diamond-cubic germanium (space group Fd-3m) | LDA | Voigt–Reuss–Hill shear modulus: 55.36 GPa | Young's modulus (Voigt–Reuss–Hill average): 132.5 GPa | C11: 128.0 GPa | C12: 45.40 GPa | C44: 67.35 GPa [measured: shear modulus 54.5 GPa (isotropic aggregate from single-crystal elastic data), Young's modulus 138 GPa, C11 128.53 GPa (single crystal, 293 K, high purity), C12 47.7 GPa (300 K), C44 67 GPa (diamond, single crystal)]
Pb3SSe2 (space group P-3m1) | PBE | Voigt–Reuss–Hill shear modulus: 28.71 GPa | Young's modulus (Voigt–Reuss–Hill average): 72.13 GPa | C11: 85.61 GPa | C12: 25.73 GPa | C13: 36.96 GPa
wurtzite cadmium telluride | r2SCAN+D3(BJ) | Voigt–Reuss–Hill shear modulus: 13.45 GPa | Young's modulus (Voigt–Reuss–Hill average): 36.47 GPa | C11: 60.87 GPa | C12: 35.30 GPa | C13: 28.55 GPa [measured: CdTe (F-43m): shear modulus 13.9 GPa (polycrystal); CdTe (cubic, F-43m): Young's modulus 36.52 GPa]
MgHgSeTe (space group R3m) | PET-MAD-S 1.6+D3(BJ) (machine-learned potential) | Voigt–Reuss–Hill shear modulus: 14.31 GPa | Young's modulus (Voigt–Reuss–Hill average): 38.67 GPa | C11: 66.71 GPa | C12: 34.83 GPa | C13: 29.31 GPa | C33: 69.97 GPa
wurtzite ZnO (space group P63mc) | PBEsol | Voigt–Reuss–Hill shear modulus: 40.72 GPa | Young's modulus (Voigt–Reuss–Hill average): 111.8 GPa | C11: 204.7 GPa | C12: 124.4 GPa | C13: 110.3 GPa [measured: shear modulus 45.5 GPa (single crystal, 298 K), Young's modulus 123.5 GPa (bulk reference value, conventional grain size), C11 209.7 GPa (single crystal), C12 121.1 GPa (single crystal), C13 104 GPa (zincite, single crystal, 298 K)]
Al4Cu2Ni3Ru (space group P3m1) | PET-OMat-S (machine-learned potential) | Voigt–Reuss–Hill shear modulus: 44.60 GPa | Young's modulus (Voigt–Reuss–Hill average): 120.7 GPa | C11: 199.0 GPa | C12: 121.7 GPa | C13: 81.86 GPa | C33: 268.3 GPa
Hf2S3Se (space group P3m1) | PBE+D3(BJ) | Voigt–Reuss–Hill shear modulus: 28.16 GPa | Young's modulus (Voigt–Reuss–Hill average): 68.23 GPa | C11: 140.3 GPa | C12: 26.64 GPa | C13: 8.68 GPa
cubic perovskite strontium hafnate, P = 12 GPa | SevenNet-l3i5 (machine-learned potential) | Voigt–Reuss–Hill shear modulus: 109.8 GPa | Young's modulus (Voigt–Reuss–Hill average): 281.2 GPa | C11: 435.3 GPa | C12: 103.7 GPa | C44: 82.79 GPa | Hill-averaged Poisson ratio: 0.281 [measured: SrHfO3 (orthorhombic perovskite, Pnma) at ambient pressure: shear modulus 87.9 GPa (ceramic, 298 K, 91% dense, ultrasonic pulse-echo), Young's modulus 220 GPa (ceramic, 298 K, 91% dense, ultrasonic pulse-echo)]
FeMnB2 (space group Pmc21) | MACE-MPA-0 (machine-learned potential) | Voigt–Reuss–Hill shear modulus: 160.5 GPa | Young's modulus (Voigt–Reuss–Hill average): 378.6 GPa | Hill-averaged Poisson ratio: 0.180 | v_L (polycrystal): 7.667 km/s | transverse elastic wave velocity in the polycrystal: 4.791 km/s | Debye temperature Θ_D from the average sound velocity: 790.2 K
AlGa5Sb6 (space group R3) | PET-OMat-S (machine-learned potential) | Voigt–Reuss–Hill shear modulus: 27.49 GPa | Young's modulus (Voigt–Reuss–Hill average): 68.35 GPa | C11: 83.90 GPa | C12: 29.36 GPa | C13: 19.56 GPa | C33: 94.01 GPa
AlSc2Y3N6 (space group P3m1) | MACE-MPA-0 (machine-learned potential) | Voigt–Reuss–Hill shear modulus: 115.8 GPa | Young's modulus (Voigt–Reuss–Hill average): 287.9 GPa | C11: 345.0 GPa | C12: 122.8 GPa | C13: 90.37 GPa | C33: 383.2 GPa
HgS (mercuric sulfide) (space group P63mc), starting from P63mc structure 1 | Stillinger-Weber (force field) | Voigt–Reuss–Hill shear modulus: 24.23 GPa | Young's modulus (Voigt–Reuss–Hill average): 65.03 GPa | C11: 102.7 GPa | C12: 54.02 GPa | C13: 49.01 GPa | C33: 107.7 GPa
Zn3Cd2Se3Te2 (space group R3m) | MACE-MPA-0 (machine-learned potential) | Voigt–Reuss–Hill shear modulus: 16.90 GPa | Young's modulus (Voigt–Reuss–Hill average): 44.88 GPa | C11: 69.13 GPa | C12: 31.08 GPa | C13: 26.60 GPa | C33: 84.17 GPa
Hg2Cd2Se3Te (space group Pm) | Stillinger-Weber (force field) | Voigt–Reuss–Hill shear modulus: 22.31 GPa | Young's modulus (Voigt–Reuss–Hill average): 58.20 GPa
Cd3PAs (space group Pmm2) | PET-OMAD-S (machine-learned potential) | Voigt–Reuss–Hill shear modulus: 20.27 GPa | Young's modulus (Voigt–Reuss–Hill average): 54.13 GPa
hcp magnesium metal | EAM (force field) | Voigt–Reuss–Hill shear modulus: 15.43 GPa | Young's modulus (Voigt–Reuss–Hill average): 40.43 GPa | C11: 56.25 GPa | C12: 28.77 GPa | C13: 20.13 GPa | C33: 69.40 GPa [measured: shear modulus 16.2 GPa, Young's modulus 44.7 GPa (hexagonal, 298 K), C11 59.7 GPa (experimental value quoted from the AIP Handbook), C12 26.2 GPa (hexagonal, single crystal, 293 K, ultrasonic), C13 21.4 GPa (single crystal, 298 K, adiabatic, ultrasonic pulse), C33 61.5 GPa (hexagonal, single crystal, 298 K)]
PbSnO3 (lead metastannate) (space group Cmcm), in the PbGeO3 lattice | PBE+D3(BJ) | Voigt–Reuss–Hill shear modulus: 70.17 GPa | Young's modulus (Voigt–Reuss–Hill average): 189.8 GPa | Hill-averaged Poisson ratio: 0.352 | v_L (polycrystal): 5.544 km/s | transverse elastic wave velocity in the polycrystal: 2.648 km/s
S (sulphur) (space group P3121) | PBEsol | Voigt–Reuss–Hill shear modulus: 6.88 GPa | Young's modulus (Voigt–Reuss–Hill average): 17.30 GPa | C11: 7.18 GPa | C12: 2.73 GPa | C13: 7.26 GPa [measured: S (Fddd): Young's modulus 19.4 GPa; S (orthorhombic, Fddd): shear modulus 5.3 GPa (single crystal, 298 K, isotropic aggregate value)]
Ta4AgLuO12 (space group P-1) | PET-MAD-S 1.6 (machine-learned potential) | Voigt–Reuss–Hill shear modulus: 52.42 GPa | Young's modulus (Voigt–Reuss–Hill average): 135.9 GPa | Hill-averaged Poisson ratio: 0.296 | v_L (polycrystal): 4.705 km/s | transverse elastic wave velocity in the polycrystal: 2.531 km/s | Debye temperature Θ_D from the average sound velocity: 353.2 K
PtAgNiAl (space group Pmmm) | PET-OMat-S (machine-learned potential) | Voigt–Reuss–Hill shear modulus: 61.81 GPa | Young's modulus (Voigt–Reuss–Hill average): 164.3 GPa | Hill-averaged Poisson ratio: 0.329 | v_L (polycrystal): 4.638 km/s | transverse elastic wave velocity in the polycrystal: 2.343 km/s | Debye temperature Θ_D from the average sound velocity: 322.0 K
Zn3MgSe4 (space group Pm) | MACE-MPA-0 (machine-learned potential) | Voigt–Reuss–Hill shear modulus: 21.71 GPa | Young's modulus (Voigt–Reuss–Hill average): 57.26 GPa | Hill-averaged Poisson ratio: 0.319 | v_L (polycrystal): 4.252 km/s | transverse elastic wave velocity in the polycrystal: 2.192 km/s | Debye temperature Θ_D from the average sound velocity: 251.1 K
InTe (indium monotelluride) (space group C2/m) | PET-OMat-S+D3(BJ) (machine-learned potential) | Voigt–Reuss–Hill shear modulus: 14.05 GPa | Young's modulus (Voigt–Reuss–Hill average): 36.76 GPa | Hill-averaged Poisson ratio: 0.308
NbSrAsO6 (space group P312) | MACE-MPA-0 (machine-learned potential) | Voigt–Reuss–Hill shear modulus: 40.10 GPa | Young's modulus (Voigt–Reuss–Hill average): 105.2 GPa | C11: 202.3 GPa | C12: 103.3 GPa | C13: 44.89 GPa | C33: 111.4 GPa
PbSi2Ge3 (space group I-4m2) | MACE-MPA-0 (machine-learned potential) | Voigt–Reuss–Hill shear modulus: 21.19 GPa | Young's modulus (Voigt–Reuss–Hill average): 55.93 GPa | C11: 88.49 GPa | C12: 28.97 GPa | C13: 41.42 GPa | C33: 66.12 GPa
NbTiC2 (space group P4/mmm) | PET-MAD-S 1.6 (machine-learned potential) | Voigt–Reuss–Hill shear modulus: 179.8 GPa | Young's modulus (Voigt–Reuss–Hill average): 433.9 GPa | C11: 481.2 GPa | C12: 172.8 GPa | C13: 84.07 GPa | C33: 572.9 GPa
RuIrGe2 (space group Pmc21) | PET-OMAD-S (machine-learned potential) | Voigt–Reuss–Hill shear modulus: 82.73 GPa | Young's modulus (Voigt–Reuss–Hill average): 217.6 GPa
SnGeSi6 (space group R3m) | PET-MAD-S 1.6 (machine-learned potential) | Voigt–Reuss–Hill shear modulus: 45.19 GPa | Young's modulus (Voigt–Reuss–Hill average): 113.5 GPa | C11: 143.5 GPa | C12: 48.59 GPa | C13: 40.06 GPa | C33: 152.7 GPa
ZrGe3Si2N8 (space group C2) | PET-MAD-S 1.6 (machine-learned potential) | Voigt–Reuss–Hill shear modulus: 96.70 GPa | Young's modulus (Voigt–Reuss–Hill average): 247.8 GPa
SnAgKF6 (space group F-43m) | PBE | Voigt–Reuss–Hill shear modulus: 8.07 GPa | Young's modulus (Voigt–Reuss–Hill average): 22.49 GPa | C11: 56.95 GPa | C12: 24.37 GPa | C44: 4.83 GPa
Ag2K3Rb3O2 (space group P-4m2) | PBE | Voigt–Reuss–Hill shear modulus: 9.68 GPa | Young's modulus (Voigt–Reuss–Hill average): 24.00 GPa | C11: 31.85 GPa | C12: 7.15 GPa | C13: 7.10 GPa
beta-Y2Si2O7 (space group C2/m) | CHGNet 0.3.0 (machine-learned potential) | Voigt–Reuss–Hill shear modulus: 50.51 GPa | Young's modulus (Voigt–Reuss–Hill average): 134.8 GPa | Hill-averaged Poisson ratio: 0.334 | v_L (polycrystal): 7.220 km/s | transverse elastic wave velocity in the polycrystal: 3.604 km/s | Debye temperature Θ_D from the average sound velocity: 506.4 K [measured: shear modulus 65 GPa, Young's modulus 170 GPa, Poisson's ratio 0.32]
Pb2SnO6 (space group C2/m) | SevenNet-0 (machine-learned potential) | Voigt–Reuss–Hill shear modulus: 36.11 GPa | Young's modulus (Voigt–Reuss–Hill average): 93.88 GPa | Hill-averaged Poisson ratio: 0.300 | v_L (polycrystal): 3.849 km/s | transverse elastic wave velocity in the polycrystal: 2.058 km/s | Debye temperature Θ_D from the average sound velocity: 286.6 K